Simulation summary

Compound  Symmetry  Case  observed  Theory  Remark  Result
dhcp silver  -  biaxially strained by -1.5% in the (0001) plane  unstrained Ag (Fm-3m): resistivity 1.59 μΩ cm (bulk), resistivity 1.59 μΩ cm (DC), electron–phonon coupling constant 0.1 (empirical, from tunnelling, Tc and specific heat)  DFT-PBEsol  -  phonon-limited basal-plane resistivity at 300 K 1.662 μΩ cm; c-axis resistivity due to electron-phonon scattering at 300 K 1.755 μΩ cm; electron-phonon interaction constant lambda 0.124; conduction-electron mean free path at 300 K 51.34 nm
CsCl-type TiRu  -  -  -  DFT-PBEsol  -  highest Γ-point phonon frequency of the simulation cell 277.5 1/cm; isotropic Poisson ratio (VRH) 0.284; polycrystalline longitudinal elastic wave velocity v$_{l}$ 6.684 km s⁻¹; transverse sound velocity v$_{t}$ of the polycrystalline aggregate 3.668 km s⁻¹; Θ$_{D}$ (elastic) 503.7 K
fluorite-type LuH2  Fm-3m  -  -  DFT (r2SCAN)  -  mean density of states in a window of roughly ±0.2 eV centred on E$_{F}$ 0.181 states/eV per atom; avg. Fermi velocity v$_{F}$ 7.690 10⁵ m/s; G$_{H}$ 69.78 GPa; aggregate Young's modulus Y (VRH) 168.9 GPa; c$_{11}$ 165.1 GPa; c$_{12}$ 63.09 GPa
hcp scandium  P6$_{3}$/mmc, #194  under uniaxial strain of -1.5% in the [0001] direction  unstrained Sc (P63/mmc): resistivity 58.8 μΩ cm (273 K)  DFT-PBEsol  -  ρ(300 K) 38 μΩ cm
ordered Nb$_{0.25}$Ta$_{0.75}$  P4/mmm, #123  -  -  DFT-PBEsol  -  calculated density 14.96 g/cm³; mean nearest-neighbour (NN) spacing 2.841 Å; unit-cell edge length a 4.639 Å; cell parameter along the c axis 3.281 Å; average nearest-neighbor distance at the 8-coordinate Ta site 2.841 Å
w-indium nitride  -  biaxially strained by +4.5% in the (0001) plane  unstrained InN (P63mc): volume 15.39 Å³/atom (diffraction)  DFT-PBE  -  atomic volume 17 Å^3/atom
zinc-blende aluminum arsenide  -  under uniaxial strain of +3% in the [110] direction  unstrained AlAs (F-43m): smallest direct gap 3.02 eV (298 K, at zone centre)  AM05  -  calculated min. direct gap 1.725 eV
Mo$_{2}$AsN  P$\bar{6}$m2, #187  -  -  DFT-PBEsol  -  mean density of states in a window of roughly ±0.2 eV centred on E$_{F}$ 0.550 states/eV per atom; avg. Fermi velocity v$_{F}$ 4.536 10⁵ m/s; G$_{H}$ 138.1 GPa; aggregate Young's modulus Y (VRH) 353.0 GPa; c$_{11}$ 405.1 GPa; c$_{12}$ 140.1 GPa
α-hafnium  -  -  resistivity 32 μΩ cm (hexagonal, single crystal, in the basal plane, 273 K), resistivity 32.7 μΩ cm (hexagonal, single crystal, along c, 273 K), electron–phonon coupling constant 0.34 (by McMillan's formula)  DFT (r2SCAN)  -  phonon-limited basal-plane resistivity at 300 K 27.86 μΩ cm; c-axis resistivity due to electron-phonon scattering at 300 K 26.44 μΩ cm; electron-phonon interaction constant lambda 0.384; conduction-electron mean free path at 300 K 5.524 nm
elpasolite cesium silver antimony chloride  -  biaxially strained by +1.2% in the (111) plane  unstrained Cs2AgSbCl6 (Fm-3m): volume 30.32 Å³/atom (213 K, diffraction)  CHGNet 0.3.0 (machine-learned potential)  -  atomic volume 32 Å^3/atom
Sc$_{3}$YN  Pm$\bar{3}$m, #221  -  -  DFT (r2SCAN)  -  formation energy -0.6 eV per atom
rock-salt scandium arsenide  -  at 15 GPa  -  PET-OMAD-S (machine-learned potential)  -  bulk modulus B 149 GPa
cubic calcium fluoride  -  -  highest zone-centre phonon 323 cm⁻¹ (fluorite, single crystal, 300 K, Raman spectroscopy)  DFT-PBEsol  without LO-TO splitting  maximum zone-center phonon frequency (no LO-TO splitting) 320 1/cm
NaCl-type calcium selenide  -  -  -  DFT-PBE  -  atomic volume 26 Å^3/atom
potassium tetrabromoplatinate(II) (K$_{2}$PtBr$_{4}$)  P4/mmm, #123  -  -  PET-OMAD-S (machine-learned potential)  -  atomic volume 33 Å^3/atom
rock-salt lanthanum monosulfide  -  +2% (001) biaxial strain, out-of-plane dimension fixed  -  DFT-PBEsol  -  basal-plane resistivity scaling figure of merit (ρ$_{0λ}$) 11.71 10⁻¹⁶ Ω m²; ρλ figure of merit for c-axis transport 10.77 10⁻¹⁶ Ω m²; strain energy 13.99 meV/atom; average in-plane normal stress (+ tensile, − compressive) 4.288 GPa
GaBNAs  P$\bar{6}$m2, #187  -  -  DFT (LDA)  -  minimum optical phonon frequency ω$_{min}$ at the Γ point (imaginary modes negative) 30.79 1/cm
GaBP2  P3m1  -  -  DFT-PBE  -  bulk modulus B 103 GPa
gamma titanium aluminide  -  at 8 GPa  -  DFT-PBEsol  without LO-TO splitting  maximum zone-center phonon frequency (no LO-TO splitting) 347 1/cm
A15 niobium-tin  -  -  volume 18.42 Å³/atom (diffraction)  DFT-PBEsol  -  atomic volume 18 Å^3/atom
cubic boron arsenide  F$\bar{4}$3m, #216  under uniaxial strain of +1.5% in the [111] direction  -  GFN1-xTB (tight binding)  -  harmonic mean of the directional hole effective masses 0.203 m₀; strain energy 3.128 meV/atom; uniaxial stress (tension positive) 5.041 GPa
zinc-blende cadmium telluride  F$\bar{4}$3m, #216  +1.5% (001) biaxial strain, out-of-plane dimension fixed  unstrained CdTe (F-43m): band gap 1.45 eV (bulk)  DFT-PBEsol  -  calculated E$_{g}$ 0.5 eV
Sr$_{2}$ZnN$_{2}$  I4/mmm, #139  biaxially strained by +1.5% in the (001) plane  -  PET-MAD-S 1.6 (machine-learned potential)  -  average κ$_{L}$ at 300 K 4.464 W/(m K); phonon thermal conductivity perpendicular to the c-axis at 300 K 4.185 W/(m K); lattice thermal conductivity parallel to c (300 K) 5.021 W/(m K); orientation-averaged phonon thermal conductivity at 300 K for isotopically pure material 4.545 W/(m K)
zinc-blende gallium arsenide  F$\bar{4}$3m, #216  at 4 GPa  GaAs (zincblende, F-43m) at ambient pressure: hole mass 0.45 m_e  DFT-PBE  -  harmonic mean of the directional hole effective masses 0.081 m₀
Au2Na  Fd-3m  -  -  PET-OMAD-S (machine-learned potential)  -  bulk modulus B 83 GPa
ordered Mg$_{0.75}$Zn$_{0.25}$O  I4/mmm, #139  biaxially strained by +2.4% in the (001) plane  -  rigid-ion Morse (force field)  -  atomic volume 10 Å^3/atom
AlB3N4  P-4m2  -1.5% biaxial strain in the (100) plane  -  DFT-PBEsol  -  G$_{H}$ 255.7 GPa; aggregate Young's modulus Y (VRH) 617.8 GPa; strain energy 8.450 meV/atom; average in-plane normal stress (+ tensile, − compressive) -13.23 GPa; isotropic Poisson ratio (VRH) 0.208
calcite (calcium carbonate)  -  -  thermal conductivity 3.59 W/(m K) (calcite, 293 K), thermal conductivity 4.3 W/(m K) (single crystal, in the basal plane, 273 K), thermal conductivity 3.4 W/(m K) (calcite, single crystal, along c, 323 K)  PET-OMAD-S (machine-learned potential)  -  average κ$_{L}$ at 300 K 3.078 W/(m K); phonon thermal conductivity perpendicular to the c-axis at 300 K 3.053 W/(m K); lattice thermal conductivity parallel to c (300 K) 3.126 W/(m K); orientation-averaged phonon thermal conductivity at 300 K for isotopically pure material 3.092 W/(m K)
magnesium germanium nitride (MgGeN$_{2}$)  R$\bar{3}$m, #166  -  -  rev-vdW-DF2  -  harmonic mean of the directional hole effective masses 0.701 m₀
dibarium nitride (Ba$_{2}$N)  R$\bar{3}$m, #166  +3% (0001) biaxial strain, out-of-plane dimension fixed  -  DFT-PBEsol  -  mean nearest-neighbour (NN) spacing 2.751 Å; minimum distance from Ba to its nearest neighbors 2.751 Å; maximum first-shell bond length around barium 2.751 Å
chromium (Cr)  Im$\bar{3}$m, #229  -  density 7.14 g/cm³ (bcc), a = 2.884 Å (bcc, 298 K)  DFT-PBEsol  -  calculated density 7.763 g/cm³; mean nearest-neighbour (NN) spacing 2.436 Å; unit-cell edge length a 2.812 Å; average nearest-neighbor distance at the 8-coordinate Cr site 2.436 Å
α-boron  R$\bar{3}$m, #166  biaxially strained by -2.4% in the (10$\bar{1}$0) plane  B (amorphous): smallest direct gap 1.38 eV (film, from spectral dependence of imaginary permittivity, optical constants)  DFT (LDA)  -  calculated min. direct gap 1.729 eV